DFT results

According to vdW-DF, the (100) surface plane of InLa2Ni2 (#127) (film thickness 7.5 Å) has a workfunction of 1.99 eV.
At the DFT-PBE level, the (311) surface of Ni (Fm-3m) (5.2 Å film) shows a workfunction of 4.21 eV. Experimentally, Ni (Fm-3m) has a work function of 5.1 eV (approximate).
According to DFT (r2SCAN), the (001) surface plane of PdSn4 (#68) (film thickness 6.4 Å) has a workfunction of 4.23 eV.
At the DFT-PBEsol level, the (001) surface plane of IrO2 (iridium oxide) (#136) (film thickness 7.9 Å) shows a workfunction of 5.06 eV.
According to WC, the (001) surface plane of Ge2HfSi4Ta2 (#21) (film thickness 13.4 Å) has a workfunction of 4.50 eV.
According to DFT (LDA), the (0001) surface plane of trigonal tellurium (film thickness 15.9 Å) has a workfunction of 4.64 eV. In the lab, Te (P3121) shows a work function of 4.7 eV (contact potential).
According to DFT-PBE, the (11-20) surface plane of AsCuGaPt (#156) (film thickness 5.7 Å) has a workfunction of 4.67 eV.
At the PBE+D3(BJ) level, a two-dimensional crystal of Br2LaZr (#160) (layer count 3) (remark: doubtful) shows a workfunction of 4.18 eV.
According to DFT-PBE, the (111) surface plane of Fe (iron) (#225) (film thickness 3.9 Å) (remark: doubtful) has a workfunction of 3.86 eV. In experiments on Fe (Im-3m), the work function is 4.81 eV ((111) face).
According to DFT-PBE, the (100) surface of WMoC (I-4m2) (4.3 Å film) has a workfunction of 4.15 eV.
According to DFT-PBE, a two-dimensional crystal of TaS2 (tantalum disulfide) has a workfunction of 5.92 eV.
According to MS2, the (11-20) surface plane of Al4CoRu (#166) (film thickness 8.1 Å) has a workfunction of 4.49 eV.
According to PW91, the (100) surface plane of TaAs2 (tantalum diarsenide) (#12) (film thickness 8.1 Å) has a workfunction of 4.64 eV.
According to DFT (r2SCAN), the (10-11) surface of Ag (R-3m) (4.9 Å film) has a workfunction of 4.51 eV. In the lab, Ag (Fm-3m) shows a work function of 4.7 eV (mean of literature values).
At the PBE+D3(BJ) level, a two-dimensional crystal of MoS4Sn (#59) (1-layer) shows a workfunction of 5.87 eV.
According to DFT-PBE, the (10-11) surface plane of Cr7W6 (#166) (film thickness 12.4 Å) (remark: doubtful) has a workfunction of 4.40 eV.